First-principles data

1. GeSiCSn in P3m1, trigonal: r²SCAN volume 18.5 Å³ per atom
2. VTa₄NbC₆ in P3̄m1, trigonal: PET-OMAD-S (machine-learned potential) volume 10.6 Å³ per atom
3. ordered Ta₀.₅Nb₀.₅Ge₀.₅Si₁.₅ in P4mm, tetragonal: r²SCAN volume 15.0 Å³ per atom
4. Sc₂H₂IBr₃ in P3m1, trigonal: r2SCAN+D3(BJ) volume 20.4 Å³ per atom
5. FeNi₅ in Cmmm, orthorhombic: MACE-MPA-0 (machine-learned potential) volume 11.1 Å³ per atom
6. Cu₂ZnSnS₂Te₂ in Fmm2, orthorhombic, at 4 gigapascals: r²SCAN volume 22.7 Å³ per atom
7. ordered Sn₀.₅Ge₀.₅ in Pmma, orthorhombic, at 6 gigapascals: r²SCAN volume 26.3 Å³ per atom
8. CoPt₄Ni in P4/mmm, tetragonal, under uniaxial strain of +1.5% in the [100] direction: EAM (force field) volume 13.6 Å³ per atom
9. AlCdPt₂In₂ in P4̄m2, tetragonal: PET-OMAD-S (machine-learned potential) volume 20.5 Å³ per atom
10. Ag2HgSiS2Se2 in Fmm2: LDA volume 22.7 Å³ per atom
11. Ta₂Se in P4/nmm, tetragonal: HSE06+D3(BJ) volume 17.2 Å³ per atom; vs lab value: volume = 18.67 Å³/atom (diffraction)
12. AlB6N4P3 in R3m, +3% biaxial strain in the (0001) plane: r²SCAN volume 9.6 Å³ per atom
13. Ca₂S₃O₃ in C2, monoclinic: r2SCAN+D3(BJ)-ATM volume 17.1 Å³ per atom
14. Ni₉Ga₂Ge in P3̄m1, trigonal: r²SCAN volume 11.1 Å³ per atom
15. AgCuIn₂Te₄ in I4̄, tetragonal, at 3 gigapascals: r²SCAN volume 30.4 Å³ per atom
16. TiIrRhGa in I4̄m2, tetragonal: r2SCAN+SOC volume 14.2 Å³ per atom
17. ordered K₁.₅Na₀.₅N₂Br in Cm, monoclinic: r²SCAN volume 23.6 Å³ per atom
18. ordered Cd₀.₈Mg₀.₂Se₀.₂Te₀.₈ in R3m, rhombohedral: HSE06 volume 33.7 Å³ per atom
19. Hf₄C₂AsTe in P6̄m2, hexagonal: HSEsol volume 16.2 Å³ per atom
20. CuAgCdGeS₂Te₂ in C2, monoclinic: GGA-PBEsol volume 24.8 Å³ per atom
21. CrB-type yttrium monosilicide: PET-MAD-S 1.6 (machine-learned potential) volume 21.7 Å³ per atom
22. Al₃Pb in Pm3̄m, cubic: EAM (force field) volume 21.5 Å³ per atom
23. PbSnSSe in P2/m, monoclinic, biaxially strained by +0.8% in the (010) plane: HSEsol+SOC volume 26.0 Å³ per atom
24. ordered Mg₀.₂₅Cd₀.₅Zn₀.₂₅Se in Pmm2, orthorhombic: r²SCAN volume 26.6 Å³ per atom
25. ordered In₀.₇₅Ga₀.₂₅P in P4̄m2, tetragonal: PET-OMat-S (machine-learned potential) volume 25.0 Å³ per atom
26. ReRh₂ in Cmcm, orthorhombic, at 5 gigapascals: PET-OMat-S (machine-learned potential) volume 14.0 Å³ per atom
27. ordered CoAsSe₀.₂₅S₀.₇₅ in R3, rhombohedral: PBE0-1/3 volume 14.6 Å³ per atom
28. LuFCl₂ in C2/c, monoclinic: PET-MAD-S 1.6 (machine-learned potential) volume 19.5 Å³ per atom
29. La₂Pd₃Ge in R3̄m, rhombohedral: HSE06 volume 20.0 Å³ per atom
30. montroydite (mercury monoxide) in Pnma, orthorhombic: r2SCAN+D3(BJ) volume 16.3 Å³ per atom; vs lab value: volume = 16.07 Å³/atom (diffraction)
31. Cs4HCl2Br in P2/m: r²SCAN volume 42.9 Å³ per atom
32. ordered CdBeS₁.₅Se₀.₅ in Amm2, orthorhombic, at 10 gigapascals: optB86b-vdW volume 17.9 Å³ per atom